Crystal & Space group & Case & Functional & Result & experiment \\
\hline
SrCuAs & P6_3/mmc & temperature: 300 & Boltzmann equation in r2SCAN & isotropic average of the lattice thermal conductivity at 300 K at the r2SCAN level 5.42 W/(m K) & - \\
SrIrSi & P213 & - & isotropic Eliashberg theory in PBEsol & isotropic Migdal–Eliashberg critical temperature 9.6 K & - \\
La7Lu & P6_3/mmc & - & r2SCAN+rVV10 & V/N 35 Å^3/atom & - \\
SbS3F5 & C2 & - & r2SCAN+D4 & net magnetization 0.0 μB per atom & - \\
SrGa6Al2 & P4/mmm & - & r2SCAN+rVV10 & ΔE_f -0.2 eV/atom & - \\
NaLi2Sn2 & I4/mmm & - & r2SCAN meta-GGA & ΔE_f -0.3 eV/atom & - \\
BaTi2SnO6 & R3m & - & r2SCAN meta-GGA & crystal density 5.78 g/cm3; formation energy with respect to competing phases 78 meV/atom; cohesive energy of the solid 6.09 eV/atom & - \\
Pb2MgWO6 & R3 & - & r2SCAN meta-GGA & V/N 13 Å^3/atom & Pb2MgWO6 (Pnma): volume 12.90 Å³/atom (diffraction) \\
ordered Cs0.5Rb0.5O & C2/c & - & r2SCAN meta-GGA & crystal density 4.25 g/cm3; formation energy with respect to competing phases 14 meV/atom & - \\
cubic Na3PSe4 & - & - & GW (G₀W₀@r2SCAN) & calculated band-gap energy 2.8 eV & - \\
ReIr3B2 & I4/mmm & - & r2SCAN meta-GGA & ΔE_f 0.4 eV/atom & - \\
ZrNbSi & I4/mmm & - & r2SCAN meta-GGA & bulk modulus 156 GPa & - \\
RbZn2Bi2 & I4/mmm & - & r2SCAN+rVV10 & V/N 30 Å^3/atom & - \\
ZnInPO4 & Pna2_1 & - & r2SCAN+rVV10 & crystal density 4.45 g/cm3; formation energy with respect to competing phases 37 meV/atom; cohesive energy of the solid 4.72 eV/atom & - \\
Zr2CoRu & Fm-3m & - & r2SCAN meta-GGA & maximum on-site magnetic moment 1.52 Bohr magnetons; volume magnetization μ_0M 0.19 T; absolute spin polarisation at the Fermi level 56 %; energy of the lowest non-ferromagnetic order relative to the ferromagnetic state 26.3 meV per magnetic atom & - \\
Ba3Cu2Te & P3m1 & - & r2SCAN meta-GGA & V/N 39 Å^3/atom & - \\
ScMgCuP2 & P3m1 & - & HSE06 hybrid DFT & calculated band-gap energy 0.2 eV & - \\
Pb2ZnWO6 & I4mm & - & HSE06 hybrid DFT & calculated direct gap E_g^dir 4.00 eV & - \\
NaTaO2 & R3m & - & HSE06 hybrid DFT & calculated direct gap E_g^dir 2.78 eV & - \\
Li3InH & Pm-3m & - & DFT (PBE) & calculated band-gap energy 0.0 eV & - \\
AlB2-type MgB2 & - & - & DFT (PBEsol) & 300 K nanowire resistivity for a square cross section 8 nm on a side 16.4 uOhm cm & - \\
CsMnBr3 & P6_3/mmc & - & r2SCAN+U+rVV10 & V/N 32 Å^3/atom & volume 32.76 Å³/atom (diffraction) \\
K2TiNiH6 & P-3m1 & ISPIN = 1 & r2SCAN+rVV10 & ΔE_f -0.1 eV/atom & - \\
CsPd5SnS2 & P4/mmm & - & r2SCAN+rVV10, from the Fermi surface & directionally averaged Drude plasma energy 2.52 eV & - \\
BaBiO3 & Pm-3m & - & r2SCAN, for the best-conducting or the mean polarisation & ħω at interband Im ε = 1 (best-conducting or mean polarization) 2.73 eV; lowest plasmon energy for the most conductive or the average polarisation 1.80 eV & - \\
La2C2I & P3121 & - & r2SCAN meta-GGA & crystal density 5.90 g/cm3; formation energy with respect to competing phases 49 meV/atom; cohesive energy of the solid 5.73 eV/atom; Fermi-level density of states 0.42 per eV per atom & - \\
K3TlF4 & R3m & - & r2SCAN meta-GGA & ΔE_f -2.6 eV/atom & - \\
KBH4 & F-43m & - & r2SCAN meta-GGA & ΔE_f -0.4 eV/atom & formation enthalpy -227 kJ/mol (cubic, 298 K) \\
Mg2ScSbO6 & R3 & - & r2SCAN meta-GGA & electron effective mass 0.54 mₑ & - \\
chalcopyrite-type BeSiP2 & - & - & r2SCAN meta-GGA & electron density-of-states effective mass 1.11 mₑ; m*_e along the lightest axis 0.32 mₑ; heaviest principal electron mass 0.39 mₑ; energy separation to the next conduction band at the CBM 0.76 eV; density of states effective mass of holes m_dh 1.44 mₑ; hole effective mass in the lightest direction 0.43 mₑ & - \\
cubic BAs & F-43m & - & DD-r2SCANH with spin-orbit coupling & difference between the lowest direct and fundamental band gaps (E_dir − E_g) in DD-r2SCANH 2.01 eV & - \\
WTeO6 & P2_1/c & - & r2SCAN meta-GGA & ΔE_f -1.6 eV/atom & - \\